NaMoO₆P [Fddd], compare: structure by RPBE → RPBE equilibrium volume 15.66 Å³/atom, ΔEf (RPBE) -1.966 eV per atom; vs experimental value: NaMoO6P (P21/c): volume = 12.76 Å³/atom (diffraction)
PtTe₄ [C2/m] by r²SCAN+D4 → enthalpy of formation -0.11 eV per atom
ThInPo [Pnma] by r²SCAN → enthalpy of formation -0.64 eV per atom
Ga₃Pd₂ [P-3m1], (0001) surface by RPBE → RPBE ΔE_ads(*H) 0.19 eV
Heusler AlMnAu₂ by r²SCAN → volume 16.1 Å³/atom
LiBiO2 [C2/c] by r²SCAN+rVV10 → magnetic moment per atom 0.00 μ_B/atom
Hg₂BiF₇ [Cm] by r²SCAN → volume 13.5 Å³/atom
SnNi₂Pr₂ [Immm] by r²SCAN (remark: 4f moments left out) → magnetic moment per atom 0.00 μ_B/atom
Si: the Si(001) surface with 3 Si added, structure 57a1d9 by our DFT code (PBEsol) → energy difference ΔE with respect to the starting configuration 1.14 eV
Cu/Ir/Pd(111) at −0.2% strain, 190 °C by RPBE harmonic vibrations → M–CO stretching frequency of atop CO 425 cm^-1, C-O bond stretching frequency of CO in the on-top position 2042 cm^-1
beta-hafnium nitride iodide by HSE06 → theoretical direct band gap 2.98 eV
carbon-doped GaAs with a dopant concentration of 10^19.6 cm⁻³, annealed at 475 °C after growth at 475 °C, an anion share of 0.7 and a hydrogen pressure of 10^−1 bar by our DFT code (r²SCAN) → log₁₀ of the free-hole density nh in cm⁻³ 10.78, dopant supersaturation 1.83 eV
Ba2SbBr [R-3m] by the study of doping limits (r²SCAN+rVV10, against HSE06's band edges) → n-type doping limit (E_CBM − EF) -0.43 eV, lowest Fermi level attainable by p-type doping, referenced to the VBM 0.35 eV
CN|Si1Ge1|H at −1% strain with 6×10¹² electrons per cm² by VASP (PBE, rigid bands) → Stark shift of Eg -62 meV, VG -2.39 V, t_CET 1.80 nm
GaAs, doped with 10^18.45 cm⁻³ Zn, grown at 720 °C with anion share 0.6 and 10^−1 bar of hydrogen, annealed at 550 °C by our DFT code (r²SCAN) → log₁₀ of the free-hole density nh in cm⁻³ 18.45, base-10 logarithm of the compensating charge per cubic centimeter 12.12, dopant supersaturation -0.919 eV
Pr₄O₄Se₃ [Amm2] by HSE06 (remark: 4f levels left out) → theoretical direct band gap 2.34 eV; vs experimental value: band gap = 1.87 eV (diffuse reflectance)
O3-type sodium chromite by r²SCAN+U → largest local moment 2.45 Bohr magnetons, magnetization 0.00 T, energy of the lowest non-ferromagnetic order relative to the ferromagnetic state -19 meV per magnetic atom
sodium stannate (Na₂SnO₃) [C2/c] by r²SCAN → volume 12.0 Å³/atom
LuHfPt2 [Pmmn] by r²SCAN+rVV10 → enthalpy of formation -1.26 eV per atom
low cristobalite (silica), (110) surface by r²SCAN+rVV10 → specific surface energy 2.18 J/m^2; vs experimental value: SiO2 (amorphous, fused silica): mean surface energy = 0.3 J/m² (approximate, solid-vapour)
TiLa₃Sb₅ [P6₃/mcm], (11-20) surface by r²SCAN+rVV10 → specific surface energy 0.87 J/m^2
AlAcN₂ [P2₁/c] by r²SCAN+rVV10 → enthalpy of formation -1.54 eV per atom
tribarium silicate (Ba₃SiO₅) [I4/mcm] by PBEsol → calculated density 5.91 g/cm³
RaCuN [P4/mmm] by r²SCAN+rVV10 → magnetic moment per atom 0.00 μ_B/atom